According to r2SCAN, monoclinic Rb2AuLiSe2 (C2/m, No. 12) has a low-frequency dielectric constant of 7.7.
At the vdW-DF-cx level, trigonal Cd2SnS2Te (P3m1, No. 156) (constrained to the Cd2ZnS2Te lattice) shows a theoretical E_g^dir of 0.552 eV.
At the r2SCAN level, tetragonal CsKTe (P42/mmc, No. 131) shows a lowest optical-branch frequency at the BZ center (negative for an imaginary mode) of 37.87 cm-1.
According to LDA, monoclinic InGeScTe3 (C2, No. 5) has a cell volume per atom of 27.3 Å³/atom.
According to rVV10, hexagonal boron trichloride (BCl3) (P63/m, No. 176) (pressure: 3 GPa) has a cell volume per atom of 20.7 Å³/atom. When BCl3 (P63/m) at ambient pressure is measured, the volume is 26.21 Å³/atom (diffraction).
According to PBEsol, monoclinic CsAuTe3 (C2/c, No. 15) has an enthalpy of formation of -0.40 eV per atom.
At the PBEsol level, orthorhombic GaAlNAs (P2221, No. 17) ((010) plane strained biaxially by +1%) shows a cell volume per atom of 16.1 Å³/atom.
According to LAK, cubic ScZr3O (Pm-3m, No. 221) has a cell volume per atom of 19.8 Å³/atom.
According to PBEsol, rock-salt sodium bromide (uniaxially strained by -2% along [110]) has a cell volume per atom of 25.7 Å³/atom. Experimentally, unstrained NaBr (Fm-3m) has a volume of 26.64 Å³/atom (diffraction).
At the r2SCAN level, tetragonal AgAu2TlTiS4 (P-42m, No. 111) (remark: doubtful) shows an electron effective mass m* of 0.41 m_0.
At the SevenNet-0 (machine-learned potential) level, tetragonal Bi3O4Br (P4/mmm, No. 123) shows an enthalpy of formation of -1.27 eV per atom.
At the PBEsol level, Ag2Al2Se3Te (C2) (remark: doubtful) shows a relative permittivity ε_r (electronic contribution, averaged over directions) of 7.886 and a zero-frequency electronic refractive index (directional average) of 2.808.
According to LDA, orthorhombic MoRu7 (Fmm2, No. 42) has an electronic density of states near the Fermi level (within about 0.2 eV) of 0.776 states/eV per atom.
At the PBEsol level, hexagonal Mg6SeS5 (P-62m, No. 189) (remark: without LO-TO splitting) shows a top zone-centre optical mode of 404 cm-1.
At the r2SCAN+D3(BJ) level, tetragonal ScCuSe2 (P-421m, No. 113) (constrained to the ScCuS2 lattice) (remark: without LO-TO splitting) shows a top zone-centre optical mode of 322 cm-1.
At the MACE-MPA-0 (machine-learned potential) level, rhombohedral Y2LuAlS6 (R3, No. 146) shows a cell volume per atom of 22.6 Å³/atom.
According to HSE06, hexagonal ZrZnSi (P-6m2, No. 187) has an electronic density of states near the Fermi level (within about 0.2 eV) of 0.122 states/eV per atom.
According to PBEsol, tetragonal ZrCuGa5 (P4/mmm, No. 123) has a cell volume per atom of 16.5 Å³/atom.
According to r2SCAN+D3(BJ)-ATM, hexagonal ZrPd2Ga (P63/mmc, No. 194) has a theoretical band gap of 0.00 eV.
According to r2SCAN+D3(BJ)-ATM, monoclinic Fr2Li3I2Br3 (C2/m, No. 12) (remark: doubtful: the cell and its end members may not have kept one structure) has a formation energy referenced to the C2/m phases of Fr2Li3I5 and Fr2Li3Br5 of 2.433 meV per atom.
At the PBEsol level, Cu4TiSe4 (I-42m) (remark: doubtful) shows a κ_l,avg (300 K) of 3.857 W/m-K, a κ_ph ∥ c at 300 K of 3.414 W/m-K and a Tr(κ_L)/3 at 300 K with zero isotopic mass variance of 3.878 W/m-K.
At the HSE06 level, orthorhombic ordered W0.5Mo0.5Si (Imm2, No. 44) (constrained to the WTiSi2 lattice) shows a theoretical band gap of 0.00 eV.
At the PET-OMat-S+D3(BJ) (machine-learned potential) level, monoclinic BiSbSTeSe (Cm, No. 8) ((100) plane strained biaxially by +2%) shows an E_strain of 4.412 meV per atom and a mean biaxial stress (tension positive) of 1.241 GPa.
According to r2SCAN+rVV10, trigonal LiMn3S4F2 (P-3m1, No. 164) (uniaxially strained by +2% along [11-20]) (remark: without LO-TO splitting) has a top zone-centre optical mode of 379 cm-1.
According to LDA, orthorhombic Ta3In (Cmmm, No. 65) (remark: doubtful: it includes the strain energy of another functional's geometry) has an enthalpy of formation of 0.08 eV per atom.
According to PBEsol, Ni2Ta4S7O5 (Amm2) has a net spin moment of 0.05 μB/atom.
According to HSE06, tetragonal AgAuInBS4 (I-4, No. 82) has an electron effective mass m* of 0.18 m_0.
According to r2SCAN, hexagonal tricopper arsenide (Cu3As) (P6322, No. 182) has an electronic density of states near the Fermi level (within about 0.2 eV) of 0.418 states/eV per atom.
According to HSE06, hexagonal Ba2CuZnGa2 (P-6m2, No. 187) has an electronic density of states near the Fermi level (within about 0.2 eV) of 0.755 states/eV per atom.
According to PBEsol, monoclinic HfMnAu4 (C2/m, No. 12) (under +4.5% shear between [010] and [100]) (remark: without LO-TO splitting) has a top zone-centre optical mode of 200 cm-1.
At the HSE06 level, hexagonal zirconium monotelluride (ZrTe) (P-6m2, No. 187) shows an electronic density of states near the Fermi level (within about 0.2 eV) of 0.097 states/eV per atom.
According to HSE06, trigonal TaHfInC (P-3m1, No. 164) has a theoretical band gap of 0.00 eV.